HSEsol predicts that SiGeO<sub>4</sub> in I-4 (shear strain of +1.8% between the [100] and [001] directions) has a theoretical band gap of 6.8 eV.
HSE06 gives SrSiF<sub>6</sub> in R-3 (remark: doubtful: it relaxed to a cell whose proportions differ from the given one's by over 8%) a theoretical band gap of 9.5 eV.
PBEsol predicts that Li<sub>5</sub>HF<sub>4</sub> in R-3m has a theoretical band gap of 5.1 eV.
r2SCAN gives SrCaNi8Sn4 in I422 (+0.8% biaxial strain in the (110) plane) a theoretical band gap of 0.0 eV.
HSE06 gives 1:2 ordered perovskite Nb<sub>2</sub>NiBa<sub>3</sub>O<sub>9</sub> (-2.25% strain applied along the [11-20] axis) a theoretical band gap of 4.2 eV.
SCAN+rVV10 gives Al<sub>15</sub>La<sub>3</sub>Ge<sub>5</sub>O<sub>37</sub> in Cc a theoretical band gap of 2.7 eV.
MS1 predicts that GaHf<sub>4</sub>Se<sub>8</sub> in F-43m has a theoretical band gap of 0.0 eV.
PBE0 gives monoclinic MgPbSn<sub>2</sub>Te<sub>4</sub> in P2/m a theoretical band gap of 0.8 eV.
r2SCAN predicts that SnAgZr<sub>6</sub> in Pm-3 has a theoretical band gap of 0.0 eV.
HSE06 gives Ba3ZrTi2O9 in Pmm2 a theoretical band gap of 3.6 eV.
vdW-DF-cx gives Au<sub>3</sub>Pd<sub>2</sub>La<sub>2</sub> in C2/m (+1.5% biaxial strain in (010), no Poisson relaxation) a theoretical band gap of 0.0 eV.
HSE06 gives SnMgPb<sub>2</sub>S<sub>4</sub> in Pmm2 (in the Pb<sub>2</sub>CdSnS<sub>4</sub> lattice) a theoretical band gap of 0.2 eV.
HSE06 predicts that NiPt<sub>2</sub>Fe<sub>3</sub> in C2/m (6 GPa) has a theoretical band gap of 0.0 eV.
HSE06 gives Bi<sub>2</sub>Ga<sub>2</sub>Te<sub>5</sub> in P-3m1 a theoretical band gap of 0.0 eV.
r2SCAN gives Hg<sub>2</sub>Cd<sub>3</sub>Se<sub>4</sub>Te in Imm2 a theoretical band gap of 0.2 eV.
AM05 predicts that Pt4Cu3Sn in I4/mmm has a theoretical band gap of 0.0 eV.
DD-r2SCANH predicts that ULi<sub>4</sub>O<sub>5</sub> in I4/m has a theoretical band gap of 5.0 eV.
HSEsol gives SrSc2FeO6 in R-3 a theoretical band gap of 2.9 eV.
r2SCAN gives Be<sub>2</sub>Mg<sub>3</sub>Se<sub>2</sub>Te<sub>3</sub> in Imm2 a theoretical band gap of 2.6 eV.
PBEsol+DMFT gives BiNiO3 in R3c a theoretical band gap of 0.0 eV. Experiment gives BiNiO3 (triclinic distorted perovskite, P-1) a band gap of 1.1 eV (powder, soft X-ray emission and absorption).
r2SCAN predicts that anti-K2NiF4-type K<sub>4</sub>OBr<sub>2</sub> (+2% strain applied along the [110] axis) has a theoretical band gap of 1.4 eV.
DD-r2SCANH+SOC predicts that BiGaPt<sub>2</sub>Zr<sub>2</sub> in I-42d has a theoretical band gap of 1.2 eV.
r2SCAN predicts that Mg<sub>3</sub>Pb<sub>3</sub>SSe<sub>5</sub> in P3m1 (shear strain of +1.5% between the [0001] and [1-100] directions) has a theoretical band gap of 0.8 eV.
r2SCAN predicts that Ruddlesden-Popper Sr2TiO4 in I4/mmm has a theoretical band gap of 2.4 eV. As measured, it has a band gap of 3.52 eV (powder, 295 K, diffuse reflectance).